First-principles data

When ZnSr$_{2}$Ba (I4/mmm, no. 139) is calculated with r2SCAN, the DOS at E$_{F}$ is 0.68 per eV per atom and the bare Sommerfeld coefficient is 6.36 mJ/(mol K²).

We ran AM05 on body-centered cubic elemental lithium and found that its aggregate shear modulus is 4.35 GPa, its polycrystalline Young's modulus E is 11.8 GPa, its Poisson coefficient ν in the isotropic approximation is 0.353, its elastic stiffness c11 is 14.4 GPa, its elastic stiffness c12 is 12.8 GPa and its elastic stiffness c13 is 12.8 GPa. In the lab, it shows a shear modulus of 4 GPa (298 K, Hill average of elastic constants measured by nanoindentation), a Young's modulus of 11.7 GPa (bcc), a Poisson's ratio of 0.3734 (298 K, quasi-isotropic), a C11 of 14.2 GPa (298 K) and a C12 of 11.44 GPa (bcc, single crystal, 298 K).

We ran r2SCAN shifted to the HSE06 gap on RhAgF$_{6}$ (P2$_{1}$/c, no. 14) and found that its linear absorption coefficient (direct transitions, 589 nm) is 55 per μm.

When S on O's site in La3ONS2 (C2/m) (in the growth that favours it most) is calculated with r2SCAN with HSE06 band edges, the formation energy with the Fermi level at midgap is 1.18 eV.

We ran r2SCAN on Sc$_{4}$CN (C2/m, no. 12) and found that its DOS(E$_{F}$) is 0.47 per eV per atom.

We ran HSE06 on an interstitial H atom (H$_{i}$) in CdMgGe$_{2}$As$_{4}$ (I-4, no. 82) and found that its (+1/−1) level relative to the valence band maximum is 0.99 eV and its (+1/−1) level's depth below the conduction band minimum is 0.12 eV.

When I4/mmm Bi$_{2}$O$_{2}$Se(103) on an I4/mmm Cs$_{2}$HgO$_{2}$(101) substrate is calculated with r2SCAN+rVV10 with HSE06 band edges, the CBO (film relative to the substrate) is -0.94 eV.

When Rh$_{2}$CoScB (P4/mmm, no. 123) is calculated with r2SCAN+SOC, the magnetocrystalline anisotropy K is 0.43 MJ/m³ and the magnetic anisotropy energy (MAE) is 0.17 meV per magnetic atom.

When SrRh (P63/mmc) is calculated with r2SCAN, the luminous transmittance of a 10 nm thick film is 38 %.

When RhLa$_{2}$Sr (P6$_{3}$/mmc, no. 194) is calculated with r2SCAN, the η of the EFG at Rh is 0.00.

We ran r2SCAN+SOC on Cu$_{3}$Ni (Cmmm, no. 65) and found that its magnetocrystalline anisotropy K is 0.011 MJ/m³ and its magnetic anisotropy energy (MAE) is 0.0030 meV per magnetic atom.

We ran r2SCAN on AuCu$_{3}$Ba$_{4}$ (Pmm2, no. 25) and found that its principal component of the electric field gradient at the gold site is 19.9 ×10²¹ V/m², its η of the EFG at Au is 0.16, its magnitude of e²qQ/h at the Au site is 263 MHz and its Au NQR frequency ν$_{NQR}$ (highest line) is 132 MHz.

We ran r2SCAN+U on bismuth manganese trioxide (Pnma, no. 62) and found that its electron density-of-states effective mass is 1.7 m₀, its effective conduction band density of states (300 K) is 5.8e+19 per cm³, its energy offset of the next same-spin conduction band is 0.80 eV, its valence-band hole effective mass is 2.2 m₀ and its hole density-of-states effective mass is 4.3 m₀.

We ran r2SCAN with HSE06 band edges on interstitial In (In$_{i}$) in GaIn$_{3}$O$_{6}$ (R-3, no. 148) (at the allowed chemical potentials that minimize its formation energy) (remark: further charges may be stable) and found that its energy of formation for net charge +3 with the electron chemical potential at the VBM is -5.00 eV, its energy of formation for net charge +2 with the electron chemical potential at the VBM is -2.22 eV, its energy of formation for net charge +1 with the electron chemical potential at the VBM is 0.69 eV and its energy of formation for net charge 0 with the electron chemical potential at the VBM is 3.66 eV.

We ran HSE06+SOC on holes in hexagonal SrNiO3 (P63/mmc) and found that its thermoelectric power (TEP) at 900 K with doping of 1e+18 per cubic centimetre is 874 μV K⁻¹, its thermoelectric power (TEP) at 900 K with doping of 1e+19 per cubic centimetre is 676 μV K⁻¹, its thermoelectric power (TEP) at 900 K with doping of 1e+20 per cubic centimetre is 478 μV K⁻¹ and its thermoelectric power (TEP) at 900 K with doping of 1e+21 per cubic centimetre is 281 μV K⁻¹.

We ran r2SCAN+SOC on corkite (PbFe$_{3}$PO$_{14}$SH$_{6}$) and found that its local orbital moment on Fe with [0.54 1 0.05] as the spin quantisation axis is 0.015 μ_B and its local orbital moment on Fe with [1 −0.03 −0.06] as the spin quantisation axis is 0.015 μ_B.

We ran r2SCAN+SOC on ZnPt$_{9}$Rh$_{2}$ (P4/mmm, no. 123) and found that its magnetocrystalline anisotropy K is -1.06 MJ/m³ and its magnetic anisotropy energy (MAE) is -0.59 meV per magnetic atom.

We ran r2SCAN on Co$_{2}$NbSc$_{2}$ (Immm, no. 71) (remark: The state that began with all its spins parallel has moments of quite other sizes, and lies 1.9 meV per spin above this order in r2SCAN, which is far less than in the model. So its spins don't follow the model, and none of these values can be relied on) and found that its mean spins by Hirshfeld partitioning (Co) is 0.55 μB.

When ZnEu (Pm-3m, no. 221) is calculated with r2SCAN+U, the asymptotic Curie temperature is -64 K. As measured, it has a Curie-Weiss temperature of 14 K (CsCl type).

When yttrium monochloride (R-3m, no. 166) is calculated with r2SCAN+rVV10, the ΔE$_{hull}$ is 40 meV/atom, the cohesive energy is 4.65 eV atom⁻¹ and the mass density is 3.76 g/cm³.

We ran r2SCAN+rVV10 on NiAl(110) on top of Al-terminated Ta$_{2}$AlC(0001) and found that its angle of contact is 41 deg.

When TiFeZn (I4mm) is calculated with r2SCAN+SOC, the Fe orbital magnetic moment (spin quantization axis along c) is 0.055 μ_B, the m$_{L}$(Ti) with spins along the a direction is -0.018 μ_B and the m$_{L}$(Fe) with spins along the a direction is 0.053 μ_B.

When Sn$_{5}$In$_{12}$Mg$_{2}$ (C2/m, no. 12) is calculated with r2SCAN, the ΔE$_{hull}$ is 92 meV/atom.

We ran PBE0 on a defect pair of Mg at the Al position and Mg at the Al position (MgAl–MgAl) in rhombohedral perovskite lanthanum aluminium oxide (remark: the host may rearrange around Mg_Al–Mg_Al(0); a level of Mg_Al–Mg_Al may be missing) and found that its (0/−2) level relative to the valence band maximum is 1.04 eV.